Nd₂Tb₄O₁₀ (P2/m) / r2SCAN+rVV10 / formation energy -3.60 eV per atom
SnNiCoSc (F4̄3m) / DFT-PBEsol / formation energy -0.48 eV per atom
ZrMnYCaO₆(010) surface (Cc) / DFT-r2SCAN / E_vac − E_VBM 4.64 eV
CrLi₂O₃ (Fddd) / DFT-HSE06 / mean AM spin splitting at the HSE06 level 0.058 eV
Co3Se4 (C2/m), element: Se, hole: whole / r2SCAN, with a whole hole (remark: may be 1 to 2 eV off in a magnet with no gap) / Se K-edge energy at the first inflection point (full core hole) 12676.6 eV / position of the first Se K-edge XANES peak (full core hole) 12677.8 eV / Se K-edge XAS energy at maximum intensity, E_max (FCH) 12687.7 eV
Fe₅LaP₃(150) surface (Cmcm) / DFT-r2SCAN / surface formation energy 1.43 J m⁻²
BeZnCu₃O₅ (P4₂mc) / DFT-HSE06 / formation energy -1.26 eV per atom
SnCuCl₃ (R3c) / DFT-r2SCAN / volumetric mass density 3.60 g/cm³ / energy relative to competing phases 52 meV atom⁻¹ / cohesive energy E_c 3.07 eV per atom
Ni₃Mg₁₂O₁₆ (I4/mmm) / r2SCAN+U / total magnetic moment per atom 0.00 μB per atom
Nb6Si (C2/m) / a learned potential, harmonic, on a structure that the potential relaxed and DFT didn't / lowest Γ-point optical phonon frequency from a machine-learned potential (negative if imaginary) 12 cm-1 / highest zone-centre mode wavenumber from an ML force field neglecting LO/TO splitting 434 cm-1 / lowest cell-doubling zone-boundary phonon frequency (MLIP, imaginary modes shown as negative) 5 cm-1 / largest imaginary phonon frequency from a machine-learning potential (given as negative, 0 if none) 0 cm-1 / highest phonon frequency from a machine-learned interatomic potential 434 cm-1 / average phonon frequency from a machine-learning interatomic potential 195 cm-1
AlGa₂Ru₄Cr(100) surface (P4/mmm) / DFT-r2SCAN / surface formation energy 2.23 J m⁻²
Th₂NdSb₃Te(021) surface (Cc) / r2SCAN+rVV10 (remark: may be polar) / surface formation energy 0.99 J m⁻²
α-silver antimony sulfide (C2/c) / DFT-HSE06 / computed minimum vertical gap between the valence and conduction bands 2.28 eV; vs lab value: band gap = 1.7 eV (miargyrite)
Cu3In2O6 (C2/m) / DFT-HSE06 / largest atom-resolved magnetic moment 0.76 μB / net magnetization 0.00 T / FM stabilisation energy against the most favourable competing order -5 meV per magnetic atom
CuMn4GaSe8 (F-43m) / DFT-r2SCAN / formation energy -0.71 eV per atom
TiMg₃O₄ (P3̄m1) / r2SCAN+U (remark: the magnetic order is undecided) / largest atom-resolved magnetic moment 1.32 μB / net magnetization 0.10 T / FM stabilisation energy against the most favourable competing order -59 meV per magnetic atom
Fe4SI6 (C2) / r2SCAN+U+rVV10 / total magnetic moment per atom 0.00 μB per atom
GdLa₃O (Pm3̄m) / r2SCAN+rVV10 / volume per atom 27.7 Å³ per atom
Y2Cu2O5 (P21/m) / r2SCAN+U / volume per atom 13.8 Å³ per atom; vs lab value: Y2Cu2O5 (Pna21): volume = 13.05 Å³/atom (diffraction)
CoLa₃C₃ (P4/mmm) / DFT-PBEsol / total magnetic moment per atom 0.00 μB per atom
Ga₂Fe₃Ti (P3̄m1) / DFT-r2SCAN / volumetric mass density 7.47 g/cm³ / energy relative to competing phases 113 meV atom⁻¹ / cohesive energy E_c 4.21 eV per atom / electronic density of states at the Fermi level N(E_F) 0.80 per eV per atom
AlPtCo (Cmcm) / DFT-r2SCAN / largest atom-resolved magnetic moment 1.75 μB / net magnetization 0.00 T / magnitude of the spin polarisation P at the Fermi energy 0.00 % / FM stabilisation energy against the most favourable competing order -70 meV per magnetic atom
ditungsten pentoxide (W₂O₅) (Pmma) / r2SCAN+U (remark: the magnetic order is undecided) / largest atom-resolved magnetic moment 0.63 μB / net magnetization 0.25 T / magnitude of the spin polarisation P at the Fermi energy 85 % / FM stabilisation energy against the most favourable competing order 0.0 meV per magnetic atom
Cu₂V₃ (I4/mmm) / DFT-r2SCAN / largest atom-resolved magnetic moment 1.24 μB / net magnetization 0.00 T / magnitude of the spin polarisation P at the Fermi energy 0.00 % / FM stabilisation energy against the most favourable competing order -35.5 meV per magnetic atom
Ta₂ZrGe₃ (Pbcm) / DFT-r2SCAN / total magnetic moment per atom 0.00 μB per atom
IrNi₂Fe₂ (Pmmn) / DFT-r2SCAN (remark: the magnetic order is undecided) / largest atom-resolved magnetic moment 3.19 μB / net magnetization 1.23 T / magnitude of the spin polarisation P at the Fermi energy 28 % / FM stabilisation energy against the most favourable competing order -15 meV per magnetic atom
FePdP (Pnma) / DFT-r2SCAN / volumetric mass density 8.50 g/cm³ / energy relative to competing phases 61 meV atom⁻¹ / cohesive energy E_c 4.42 eV per atom / electronic density of states at the Fermi level N(E_F) 0.34 per eV per atom
CuFe₂Ge (P4/mmm) / DFT-r2SCAN / volumetric mass density 8.36 g/cm³ / energy relative to competing phases 37 meV atom⁻¹ / cohesive energy E_c 4.29 eV per atom / electronic density of states at the Fermi level N(E_F) 0.40 per eV per atom
AlScNiS₄ (P2₁/m) / r2SCAN+rVV10 / computed minimum vertical gap between the valence and conduction bands 0.73 eV
antimony sulfide iodide (SbSI) (Pnma), (101) surface plane / DFT-r2SCAN / surface formation energy 0.08 J m⁻²
CuMnSbO4 (Imma) / r2SCAN+U / volume per atom 12.5 Å³ per atom
cuprous ferrite (CuFeO₂) (Pna2₁) / derived from the RPA on the spins' coupling (on r2SCAN+U's orbitals) / ΔE_RPA = E(FM) − E(lowest antiparallel order) 227 meV per magnetic atom